Formula & Space group & Method & Result & experiment \\
\hline
Ni-Ag-Zn compound NiAgZn5 & P4/mmm & MACE-MPA-0 (machine-learned potential) & single-crystal elastic constant C44 30.49 GPa; VRH Poisson's ratio 0.402; polycrystalline longitudinal sound velocity 3.723 km s⁻¹; transverse sound velocity v_t of the polycrystalline aggregate 1.509 km s⁻¹; Debye temperature from elastic constants 204.6 K & - \\
Cu-Pt compound Cu2Pt3 & P-3m1 & MACE-MPA-0 (machine-learned potential) & single-crystal elastic constant C44 28.96 GPa; VRH Poisson's ratio 0.440; polycrystalline longitudinal sound velocity 3.447 km s⁻¹; transverse sound velocity v_t of the polycrystalline aggregate 1.131 km s⁻¹; Debye temperature from elastic constants 154.1 K & - \\
InAlSe2 & R3m & PET-OMAD-S (machine-learned potential) & single-crystal elastic constant C44 23.05 GPa; VRH Poisson's ratio 0.281; polycrystalline longitudinal sound velocity 3.887 km s⁻¹; transverse sound velocity v_t of the polycrystalline aggregate 2.146 km s⁻¹; Debye temperature from elastic constants 252.1 K & - \\
SrCa2Se3 (strontium calcium selenide) & P-3m1 & PET-OMAD-S (machine-learned potential) & single-crystal elastic constant C44 38.44 GPa; VRH Poisson's ratio 0.236; polycrystalline longitudinal sound velocity 4.600 km s⁻¹; transverse sound velocity v_t of the polycrystalline aggregate 2.702 km s⁻¹; Debye temperature from elastic constants 298.4 K & - \\
In4PAs2Sb & I-42m & GGA-PBEsol & single-crystal elastic constant C44 34.66 GPa; VRH Poisson's ratio 0.294; empirical-model Hv 3.917 GPa; polycrystalline longitudinal sound velocity 4.031 km s⁻¹; transverse sound velocity v_t of the polycrystalline aggregate 2.178 km s⁻¹; Debye temperature from elastic constants 235.8 K & - \\
Ba-Zn-Al compound BaZn2Al & R-3m & PET-MAD-S 1.6 (machine-learned potential) & single-crystal elastic constant C44 18.37 GPa; VRH Poisson's ratio 0.270; polycrystalline longitudinal sound velocity 3.945 km s⁻¹; transverse sound velocity v_t of the polycrystalline aggregate 2.214 km s⁻¹; Debye temperature from elastic constants 250.1 K & - \\
Rh-In compound RhIn2 & P4/mmm & PET-OMat-S (machine-learned potential) & single-crystal elastic constant C44 30.07 GPa; VRH Poisson's ratio 0.321; polycrystalline longitudinal sound velocity 3.946 km s⁻¹; transverse sound velocity v_t of the polycrystalline aggregate 2.028 km s⁻¹; Debye temperature from elastic constants 242.1 K & - \\
Ba4S3Se & Pm-3m & GGA-PBEsol & single-crystal elastic constant C44 17.46 GPa; VRH Poisson's ratio 0.264; polycrystalline longitudinal sound velocity 4.120 km s⁻¹; transverse sound velocity v_t of the polycrystalline aggregate 2.334 km s⁻¹; Debye temperature from elastic constants 241.9 K & - \\
Ti-Cu-Sn compound Ti2CuSn & P4/mmm & PET-OMat-S (machine-learned potential) & single-crystal elastic constant C44 87.90 GPa; VRH Poisson's ratio 0.306; polycrystalline longitudinal sound velocity 5.049 km s⁻¹; transverse sound velocity v_t of the polycrystalline aggregate 2.670 km s⁻¹; Debye temperature from elastic constants 347.7 K & - \\
NaGaH4 (sodium gallium hydride) & F-43m & HISS & single-crystal elastic constant C44 2.12 GPa; VRH Poisson's ratio 0.398; polycrystalline longitudinal sound velocity 2.958 km s⁻¹; transverse sound velocity v_t of the polycrystalline aggregate 1.220 km s⁻¹; Debye temperature from elastic constants 172.1 K & - \\
In4Al2AsSb5 & P3m1 & PET-OMat-S (machine-learned potential) & single-crystal elastic constant C44 18.86 GPa; VRH Poisson's ratio 0.289; empirical-model Hv 3.200 GPa; polycrystalline longitudinal sound velocity 3.780 km s⁻¹; transverse sound velocity v_t of the polycrystalline aggregate 2.061 km s⁻¹; Debye temperature from elastic constants 212.9 K & - \\
Ga2SbBi & I-42d & PET-OMAD-S (machine-learned potential) & single-crystal elastic constant C44 28.59 GPa; VRH Poisson's ratio 0.288; polycrystalline longitudinal sound velocity 3.318 km s⁻¹; transverse sound velocity v_t of the polycrystalline aggregate 1.809 km s⁻¹; Debye temperature from elastic constants 193.3 K & - \\
Ni-Au-Al compound Ni2AuAl & P4/mmm & SevenNet-0 (machine-learned potential) & single-crystal elastic constant C44 60.32 GPa; VRH Poisson's ratio 0.367; polycrystalline longitudinal sound velocity 4.508 km s⁻¹; transverse sound velocity v_t of the polycrystalline aggregate 2.068 km s⁻¹; Debye temperature from elastic constants 293.9 K & - \\
In2Al2PSb3 & R3m & PET-OMAD-S (machine-learned potential) & single-crystal elastic constant C44 19.99 GPa; VRH Poisson's ratio 0.310; empirical-model Hv 3.306 GPa; polycrystalline longitudinal sound velocity 4.060 km s⁻¹; transverse sound velocity v_t of the polycrystalline aggregate 2.131 km s⁻¹; Debye temperature from elastic constants 230.2 K & - \\
Zn6HgSe3Te4 & R3m & Stillinger-Weber (force field) & single-crystal elastic constant C44 21.64 GPa; VRH Poisson's ratio 0.331; polycrystalline longitudinal sound velocity 4.067 km s⁻¹; transverse sound velocity v_t of the polycrystalline aggregate 2.046 km s⁻¹; Debye temperature from elastic constants 229.1 K & - \\
Mo2RuAl9 & P312 & PET-MAD-S 1.6 (machine-learned potential) & single-crystal elastic constant C44 93.68 GPa; VRH Poisson's ratio 0.255; polycrystalline longitudinal sound velocity 7.007 km s⁻¹; transverse sound velocity v_t of the polycrystalline aggregate 4.017 km s⁻¹; Debye temperature from elastic constants 540.2 K & - \\
Sr3TiSn2O9 (strontium titanium tin oxide) & P-3m1 & rigid-ion Morse (force field) & single-crystal elastic constant C44 88.64 GPa; maximum phonon frequency at Γ (simulation cell) 850.4 1/cm; VRH Poisson's ratio 0.257; polycrystalline longitudinal sound velocity 6.916 km s⁻¹; transverse sound velocity v_t of the polycrystalline aggregate 3.955 km s⁻¹; Debye temperature from elastic constants 556.7 K & - \\
NaLuTe2 (sodium lutetium telluride) & R-3m & PET-OMat-S (machine-learned potential) & single-crystal elastic constant C44 15.50 GPa; VRH Poisson's ratio 0.254; polycrystalline longitudinal sound velocity 2.989 km s⁻¹; transverse sound velocity v_t of the polycrystalline aggregate 1.716 km s⁻¹; Debye temperature from elastic constants 180.3 K & - \\
Zr-Al compound ZrAl3 & R-3m & PET-OMAD-S (machine-learned potential) & single-crystal elastic constant C44 52.96 GPa; maximum phonon frequency at Γ (simulation cell) 320.2 1/cm; VRH Poisson's ratio 0.246; polycrystalline longitudinal sound velocity 6.397 km s⁻¹; transverse sound velocity v_t of the polycrystalline aggregate 3.713 km s⁻¹; Debye temperature from elastic constants 478.2 K & ZrAl3 (I4/mmm): Poisson's ratio 0.19 (single crystal), Debye temperature 577 K (single crystal, 295 K, from elastic constants, ultrasonic velocities) \\
In4AlN5 (indium aluminum nitride) & R3m & GGA-PBEsol & single-crystal elastic constant C44 48.73 GPa; VRH Poisson's ratio 0.324; empirical-model Hv 8.722 GPa; polycrystalline longitudinal sound velocity 5.892 km s⁻¹; transverse sound velocity v_t of the polycrystalline aggregate 3.007 km s⁻¹; Debye temperature from elastic constants 411.7 K & - \\
RbNaMg2P2 & P4mm & PET-MAD-S 1.6 (machine-learned potential) & single-crystal elastic constant C44 12.62 GPa; VRH Poisson's ratio 0.203; polycrystalline longitudinal sound velocity 4.529 km s⁻¹; transverse sound velocity v_t of the polycrystalline aggregate 2.767 km s⁻¹; Debye temperature from elastic constants 310.2 K & - \\
KRb2P & Fm-3m & GGA-PBEsol & single-crystal elastic constant C44 14.02 GPa; VRH Poisson's ratio 0.337 & - \\
Mg-Sc-Zr compound MgSc2Zr & P4/mmm & MACE-MPA-0 (machine-learned potential) & single-crystal elastic constant C44 53.50 GPa; VRH Poisson's ratio 0.244; polycrystalline longitudinal sound velocity 5.055 km s⁻¹; transverse sound velocity v_t of the polycrystalline aggregate 2.942 km s⁻¹; Debye temperature from elastic constants 339.9 K & - \\
Cd3MgS2Te2 & R3m & GGA-PBEsol & single-crystal elastic constant C44 12.22 GPa; VRH Poisson's ratio 0.360; polycrystalline longitudinal sound velocity 3.687 km s⁻¹; transverse sound velocity v_t of the polycrystalline aggregate 1.725 km s⁻¹; Debye temperature from elastic constants 188.6 K & - \\
InAl3Te4 (indium aluminum telluride) & P63mc & PET-MAD-S 1.6+D3(BJ) (machine-learned potential) & single-crystal elastic constant C44 10.51 GPa; VRH Poisson's ratio 0.233 & - \\
AlB2-type MgB2 & P6/mmm & PET-OMAD-S (machine-learned potential) & single-crystal elastic constant C44 67.90 GPa; maximum phonon frequency at Γ (simulation cell) 774.3 1/cm; VRH Poisson's ratio 0.185; polycrystalline longitudinal sound velocity 10.84 km s⁻¹; transverse sound velocity v_t of the polycrystalline aggregate 6.740 km s⁻¹; Debye temperature from elastic constants 1045 K & Poisson's ratio 0.181 (ceramic, resonant ultrasound spectroscopy), Debye temperature 1050 K (calorimetric, specific heat) \\
WMo5N3 (tungsten molybdenum nitride) & P3m1 & MACE-MPA-0 (machine-learned potential) & single-crystal elastic constant C44 67.59 GPa; VRH Poisson's ratio 0.390; polycrystalline longitudinal sound velocity 6.274 km s⁻¹; transverse sound velocity v_t of the polycrystalline aggregate 2.665 km s⁻¹; Debye temperature from elastic constants 393.2 K & - \\
TaNb2C3 & P-6m2 & SevenNet-l3i5 (machine-learned potential) & single-crystal elastic constant C44 111.8 GPa; VRH Poisson's ratio 0.297; polycrystalline longitudinal sound velocity 7.144 km s⁻¹; transverse sound velocity v_t of the polycrystalline aggregate 3.838 km s⁻¹; Debye temperature from elastic constants 561.6 K & - \\
HgZn3S3Se & R3m & Stillinger-Weber (force field) & single-crystal elastic constant C44 29.85 GPa; VRH Poisson's ratio 0.332; polycrystalline longitudinal sound velocity 4.897 km s⁻¹; transverse sound velocity v_t of the polycrystalline aggregate 2.455 km s⁻¹; Debye temperature from elastic constants 292.9 K & - \\
BaCu2AsP & I4mm & PET-OMAD-S (machine-learned potential) & single-crystal elastic constant C44 20.27 GPa; VRH Poisson's ratio 0.360; polycrystalline longitudinal sound velocity 3.490 km s⁻¹; transverse sound velocity v_t of the polycrystalline aggregate 1.634 km s⁻¹; Debye temperature from elastic constants 204.9 K & - \\
BeHg2Zn2Te5 (beryllium mercury zinc telluride) & R3m & GGA-PBEsol & single-crystal elastic constant C44 17.27 GPa; VRH Poisson's ratio 0.318; polycrystalline longitudinal sound velocity 3.312 km s⁻¹; transverse sound velocity v_t of the polycrystalline aggregate 1.710 km s⁻¹; Debye temperature from elastic constants 184.9 K & - \\
Ir5Ru3 & P4/mmm & GGA-PBEsol & single-crystal elastic constant C44 290.1 GPa; VRH Poisson's ratio 0.227; polycrystalline longitudinal sound velocity 6.092 km s⁻¹; transverse sound velocity v_t of the polycrystalline aggregate 3.620 km s⁻¹; Debye temperature from elastic constants 497.9 K & - \\